First-principles data

SrC2 in Cmce by r2SCAN+rVV10 -> average volume per atom 18.8 Å^3/atom [measured: SrC2 (I4/mmm): volume 19.09 Å³/atom (diffraction)]
SrIn2GeO6 in P21/c by DFT (r2SCAN) -> average volume per atom 14.2 Å^3/atom
tetragonal Sc2Ge in No. 139 by DFT (r2SCAN) -> average volume per atom 22.8 Å^3/atom
monoclinic CuCo3O4 in No. 12 by r2SCAN+U -> average volume per atom 9.7 Å^3/atom
triclinic ScSn2SbS6 in No. 1 by HSE06+D3 -> average volume per atom 22.2 Å^3/atom
orthorhombic EuPtTiTe5 in No. 36 by DFT (r2SCAN) -> average volume per atom 28.7 Å^3/atom
monoclinic LiAl(SeO4)2 in No. 5 by DFT (r2SCAN) -> average volume per atom 14.7 Å^3/atom
CuTaF8 in P21/m by r2SCAN+rVV10 -> average volume per atom 14.2 Å^3/atom